BaSrCd₄N₄ in C2/m / DFT (r2SCAN) / atomic volume: 17.2 Å^3/atom
1T-platinum(IV) sulfide / GW (G0W0@HSE06) / theoretical Eg: 1.47 eV; vs expt.: band gap = 0.95 eV
Ta₂NbW₅ in P4̄m2 / DFT (PBEsol) / lowest ω_opt(Γ) (< 0 if imaginary): 120.8 1/cm / ab-plane electron-phonon resistivity at room temperature: 4.273 uOhm cm / c-axis resistivity due to electron-phonon scattering at room temperature: 4.312 uOhm cm / λe-ph: 0.208 / electron mean free path at room temperature: 20.52 nm
VPd in Pmma / DFT-LDA / density of states within about 0.2 eV of the Fermi energy: 1.178 states/eV per atom / mean carrier speed at the Fermi energy: 2.821 10⁵ m/s
AuInSb₂ in P4/mmm / PET-OMat-S (machine-learned potential) / atomic volume: 25.8 Å^3/atom
CsSeO₄ in P1̄ / OFR2 (remark: doubtful: it relaxed to a cell whose proportions differ from the given one's by over 8%) / directional harmonic mean hole mass ⟨1/mh*⟩⁻¹: 7.821 m₀
CaTaIr2Al in I-4m2 / DFT-LDA / formation energy: -0.63 eV atom⁻¹
NaLi₃Cl₂I₂ in C2 / DFT (r2SCAN) (remark: without LO-TO splitting) / highest optical phonon frequency at Γ: 369 1/cm
In₂Al₅P₃As₄ in R3m / hybrid DFT (HSE06) / theoretical minimum direct band gap: 2.280 eV / directional harmonic mean hole mass ⟨1/mh*⟩⁻¹: 0.328 m₀
Sn3Pb2Si3 in Amm2 / hybrid DFT (HSE06) / formation energy: 0.27 eV atom⁻¹
V2TaC2 in C2/c / MACE-MPA-0 (machine-learned potential) / lowest ω_opt(Γ) (< 0 if imaginary): 115.8 1/cm
V₂GaC MAX phase / DFT (PBEsol) / electrical resistivity at 300 K: 18.2 uOhm cm
LaTaO4 in C2/c / evGW0@r2SCAN / theoretical Eg: 6.23 eV
geikielite (magnesium metatitanate) in R3̄ / DFT (PBEsol) / elastic stiffness coefficient c44: 80.26 GPa / Voigt-Reuss-Hill Poisson ratio ν_VRH: 0.281 / longitudinal wave velocity of the polycrystalline aggregate: 8.633 km s⁻¹ / transverse elastic wave velocity in the polycrystal: 4.768 km s⁻¹ / θD^el: 729.0 K; vs expt.: longitudinal speed of sound = 8.38 km/s (ilmenite structure, polycrystal), transverse speed of sound = 4.49 km/s (ilmenite structure, polycrystal), Debye temperature = 687 K (from elastic constants, from the density and sound velocities measured by Liebermann)
Co₄Zn in I4/m, under 4 GPa pressure / PET-OMat-S (machine-learned potential) / atomic volume: 11.1 Å^3/atom
LaPdAs in F4̄3m / DFT (PBEsol) / directional harmonic mean hole mass ⟨1/mh*⟩⁻¹: 0.171 m₀ / Hill shear modulus: 25.70 GPa / modulus of elasticity (Hill average): 70.70 GPa / elastic stiffness coefficient c11: 145.6 GPa / elastic stiffness coefficient c12: 68.88 GPa
ScZrSnN in P-3m1, on the lattice of ScTiSnN / DFT (r2SCAN) / density of states within about 0.2 eV of the Fermi energy: 0.303 states/eV per atom
Ag₂MnGeS₄ in I4̄ / hybrid DFT (HSE06) / theoretical Eg: 2.34 eV
tin tetrafluoride (SnF₄) in I4̄3m, under 6 GPa pressure / DFT-LDA / theoretical Eg: 1.32 eV
PbZn₃Se₂Te₂ in Pm / WC (remark: doubtful: it includes the strain energy of another functional's geometry) / formation energy: -0.39 eV atom⁻¹
SnSi5N8 in Pm / DFT (r2SCAN) / directional harmonic mean hole mass ⟨1/mh*⟩⁻¹: 1.219 m₀ / highest Γ-point phonon frequency of the simulation cell: 1109 1/cm / E_mix (ref. Si₃N₄ and Sn₃N₄, both P63/m): 98.23 meV atom⁻¹
pyrite-type iridium dioxide / DFT (PBEsol) / λe-ph: 0.346 / electron mean free path at room temperature: 5.161 nm
LaNiGe in I4₁md, same cell size and shape as LaIrGe / DFT (PBEsol) / density of states within about 0.2 eV of the Fermi energy: 0.816 states/eV per atom / intraband plasma frequency ωp (isotropic average): 2.563 eV / Drude ħω_p (ab-plane component): 2.764 eV / c-axis Drude plasma frequency: 2.105 eV / ρ0λ averaged over transport directions: 21.27 10⁻¹⁶ Ω m² / in-plane ρ0 × λ (⊥ c): 17.57 10⁻¹⁶ Ω m²
tetragonal germanium oxide / DFT-LDA / theoretical minimum direct band gap: 1.262 eV; vs expt.: band gap = 4.6 eV (rutile, single crystal, spectroscopic ellipsometry)